HgCr2S4 [Fd-3m]
functional: MACE-MPA-0 (machine-learned potential)
volume: 19.8 Å³/atom

GeHfO4 [Cmmm], -1.6% uniaxial strain along [001]
functional: GGA-PBE
volume: 11.3 Å³/atom
experiment: unstrained GeHfO4 (I41/a): volume = 10.34 Å³/atom (diffraction)